When Si0.5Ge0.5 (alloy, amorphous) is measured, the optical gap is 1.43 eV (film, hydrogenated a-Si,Ge:H, about 50 at.% Ge, magnetron sputtered, Tauc plot). DFT (PBE) gives a neutral Ge-on-Si antisite in SiGe (space group R-3m) (52-atom cell) a calculated maximum gap around the Fermi energy of 0.386 eV and a calculated energy separation between the highest filled and lowest empty states of 0.386 eV.

DFT (PBEsol) gives the neutral point defect Li_i in cuprite-type silver(I) oxide (24-atom cell, Ag-rich) a formation energy of -1.26 eV.

DFT-LDA gives the (100) surface of YSc5N6 (yttrium scandium nitride) (space group C2/m) (4.8 Å film) a γ_surf of 3.46 J m-2.

PBEsol+U predicts that CdZnAlGa3O8 (space group R3m) has a ΔH_mix relative to CdZnGa4O8 (F-43m) and CdZnAl4O8 (F-43m) of 3.908 meV per atom.

HSEsol gives the (11-20) surface of CaTlScN2 (calcium thallium scandium nitride) (space group R3m) (6.8 Å film) a conduction band minimum below the vacuum level of 2.11 eV.

r2SCAN meta-GGA gives the (100) surface of CoPtSi2 (cobalt platinum silicide) (space group Pmn2_1) (5.1 Å film) an electronic density of states near the Fermi level (within about 0.2 eV) of 0.458 states/eV per atom.

SevenNet-l3i5 (machine-learned potential) predicts that a neutral Mn vacancy in Mn3Ge (space group Pm-3m) (32-atom cell, Mn-rich) has a formation energy of 0.92 eV.

DFT (PBE) predicts that the (10-10) surface of ZrN (space group P63/mmc) (11.0 Å film) (remark: doubtful: it includes the strain energy of another functional's geometry) has a γ_surf of 2.05 J m-2.

r2SCAN+rVV10 gives C4Si2TaW (space group P3m1) an electronic density of states near the Fermi level (within about 0.4 eV) of 0.338 states/eV per atom.

MS2 gives the (010) surface of GePbSSe (space group Pmn2_1) (11.5 Å film) a conduction band minimum below the vacuum level of 2.78 eV.

HSE06@PBE gives the neutral point defect Sn_Zr in Hf2Zr2SnS10 (hafnium zirconium tin sulfide) (space group P-3m1) (45-atom cell) (remark: doubtful) a calculated maximum gap around the Fermi energy of 1.219 eV.

PW91 predicts that the (10-10) surface of hexagonal cadmium telluride (11.9 Å film) (remark: doubtful: it includes the strain energy of another functional's geometry) has a γ_surf of 0.19 J m-2.

DFT (PBEsol) predicts that the (010) surface of N2OSiTi (space group Cc) (11.6 Å film) has an IP of 5.21 eV.

DFT (PBEsol) gives the neutral point defect V_N (site 3 of 3) in AlGa3N3P (space group P3m1) (32-atom cell) an average nearest-neighbor outward relaxation at the defect site of -0.152 Å and a maximum change in position of a host atom of 0.499 Å.

HSE06@PBE gives ordered In0.5Al0.5Sb (space group P3m1) a calculated VBM–CBM gap of 1.07 eV.

WC gives LaYAl2O6 (lanthanum yttrium aluminum oxide) (space group R32) a highest phonon frequency at q = 0 for the cell used in the calculation of 761.1 cm^-1.

DFT (PBEsol) gives Nb3WC4 (niobium tungsten carbide) (space group Pm-3m) (remark: doubtful) an electronic density of states near the Fermi level (within about 0.4 eV) of 0.380 states/eV per atom and a ΔH_mix relative to NbC (Fm-3m) and WC (Fm-3m) of -3.594 meV per atom.

r2SCAN meta-GGA predicts that the (100) surface of AlB2Fe2 MAB phase (7.2 Å film) has an electronic density of states near the Fermi level (within about 0.2 eV) of 0.494 states/eV per atom, a degree of spin polarisation around EF of -21.44 % and a largest atomic spin magnetic moment of 1.970 Bohr magnetons.

DFT (PBE) gives a vanadium-on-tin substitution in Ge3Si2Sn (space group P3m1) (1 in 4) a lattice parameter a of 4.023 Å, a unit-cell parameter c of 10.18 Å, an average nearest-neighbor distance at the 4-coordinate dopant site of 2.452 Å and a change in average atomic volume of -2.771 %.

HSE06@PBE gives C2HfSi (space group P6_3mc) a calculated VBM–CBM gap of 1.87 eV.

SevenNet-l3i5 (machine-learned potential) gives GaAlO3 (gallium aluminum oxide) (space group R32) a formation energy per atom of -2.41 eV per atom.

r2SCAN meta-GGA predicts that C substituting for N in HfWN2 (space group P-6m2) (1 in 18) has a lattice parameter a of 2.934 Å, a unit-cell parameter c of 5.889 Å, an average nearest-neighbor distance at the 6-coordinate dopant site of 2.243 Å and a change in average atomic volume of 0.174 %.

DFT (PBEsol) predicts that the (100) surface of GaAl4As5 (space group Imm2) (6.0 Å film) has a conduction band minimum below the vacuum level of 5.09 eV.

SevenNet-0 (machine-learned potential) predicts that the neutral point defect V_Ti in TiRuO4 (titanium ruthenium oxide) (space group P-42_1m) (24-atom cell, from the pure elements) has a formation energy of 8.93 eV.

PBE+D3(BJ) gives MoSeTe7W3 (space group Pm) an electronic density of states near the Fermi level (within about 0.4 eV) of 0.300 states/eV per atom and a ΔH_mix relative to W3MoTe8 (Pm) and W3MoSe8 (Pm) of 15.32 meV per atom.

DFT (PBEsol) gives the (010) surface of SrCuFeO3 (space group Amm2) (3.9 Å film) a γ_surf of 0.75 J m-2.

PBEsol+D3(BJ) gives a sheet of Sb2Te3 (antimony(III) telluride) (space group R-3m) (3 layers) an IP of 4.63 eV.

DFT-LDA predicts that the (11-20) surface of ordered ZnS0.75Se0.25 (space group P3m1) (9.5 Å film) has a mean NN distance of 2.273 Å, a slab thickness between the outermost nuclei of 8.236 Å and a smallest interatomic separation of 2.211 Å.

r2SCAN+rVV10 predicts that the point defect Sn_W in SeTeW (space group P6_3mc) (under -1.5% of biaxial strain in the (0001) plane, 1 in 8) (remark: doubtful: it includes the strain energy of another functional's geometry) has a substitutional energy of 3.77 eV.

Measurements on the (110) surface of GaP (F-43m) find an ionisation energy of 6.01 eV ((110) face). DFT (PBE) gives the (110) surface of zincblende gallium(III) phosphide (7.7 Å film) an IP of 5.41 eV.

r2SCAN meta-GGA gives Ga substituting for Si (site 3 of 5) in PbSi5Ge6 (space group P3m1) (20% Ga) an electronic density of states near the Fermi level (within about 0.4 eV) of 0.145 states/eV per atom.

DFT (PBE) gives a vanadium-on-titanium substitution in anti-CdI2-type dititanium oxide (12.5% V) an electronic density of states near the Fermi level (within about 0.4 eV) of 0.499 states/eV per atom.